{"formula": "Cd2TeS", "sg": "P4/mmm", "xc": "PET-OMat-S (machine-learned potential)", "elastic constant C44 [GPa]": 21.55, "Poisson's ratio (Hill average)": 0.292, "longitudinal speed of sound in a polycrystal [km/s]": 3.713, "transverse speed of sound in a polycrystal [km/s]": 2.011, "elastic Debye temperature [K]": 228.1}
{"formula": "iridium (Ir)", "experimental value": "C44 = 256 GPa (single crystal, 300 K), Poisson's ratio = 0.26 (fcc, 298 K, annealed), longitudinal speed of sound = 5.38 km/s (298 K), transverse speed of sound = 3050 m/s (fcc), Debye temperature = 420 K (calorimetric, fit of specific heat)", "xc": "PBE", "elastic constant C44 [GPa]": 266.6, "Poisson's ratio (Hill average)": 0.233, "longitudinal speed of sound in a polycrystal [km/s]": 5.463, "transverse speed of sound in a polycrystal [km/s]": 3.222, "elastic Debye temperature [K]": 436.8}